tetragonal BaO2 by PBEsol → formation energy -2.0 eV per atom [experiment: formation enthalpy = -634.2 kJ/mol, or -2.191 eV/atom (298 K, Kubaschewski thermochemical tables)]
Heusler Ru2MnSi [Fm-3m, No. 225] by RPBE → formation energy -0.5 eV per atom
orthorhombic GeS2 [Fdd2] by r²SCAN0 → formation energy -0.4 eV per atom [experiment: GeS2 (phase not stated): formation enthalpy = -125.4 kJ/mol (298 K)]
cubic Cs2TeI6 [Fm-3m, No. 225] by revPBE+D3 → formation energy -0.8 eV per atom
B33 HfPt [Cmcm] by OFR2 → formation energy -1.2 eV per atom [experiment: formation enthalpy = -226 kJ/mol (experimental value quoted from Gachon et al.)]
γ-Ge3N4 [Fd-3m] by r²SCAN+D4 → formation energy -0.1 eV per atom [experiment: Ge3N4 (phase not stated): formation enthalpy = -65.3 kJ/mol (298 K)]
Heusler Ru2TiSn by PET-OMat (a learned potential that was trained on PBE), at its own relaxed structure and not DFT's → formation energy -0.6 eV per atom
L12 FePt3 [Pm-3m] by B3LYP → formation energy -0.4 eV per atom [experiment: formation enthalpy = -82.78 kJ/mol, or -0.2145 eV/atom (high-temperature direct synthesis calorimetry)]
orthorhombic GeS [Pnma] by MS2 → formation energy -0.2 eV per atom [experiment: formation enthalpy = -0.358 eV/atom (orthorhombic)]
rock-salt CrN [Fm-3m] by BLYP → formation energy -0.4 eV per atom [experiment: formation enthalpy = -118.1 kJ/mol, or -0.612 eV/atom (NaCl type)]
B20 PtAl [P213] by r2SCAN → formation energy -1.1 eV per atom [experiment: formation enthalpy = -47.95 kcal/mol (298 K)]
cubic KF [Fm-3m, No. 225], structure relaxed at the r²SCAN level by RPA → formation energy -2.9 eV per atom [experiment: formation enthalpy = -134.5 kcal/mol, or -2.916 eV/atom (from solid metal and gaseous halogen)]
Ni3TeO6 [R3] by BEEF-vdW → formation energy -0.8 eV per atom [experiment: formation enthalpy = -1265 kJ/mol (powder, 298 K, transpiration vapour pressure)]
defect chalcopyrite CdIn2Te4 [I-4, No. 82] by revPBE → formation energy -0.4 eV per atom
tetragonal AgInSe2 by r²SCAN+D4 → formation energy -0.5 eV per atom [experiment: formation enthalpy = -241.8 kJ/mol]
Nd3Te4 [I-43d] by B3LYP → formation energy -1.7 eV per atom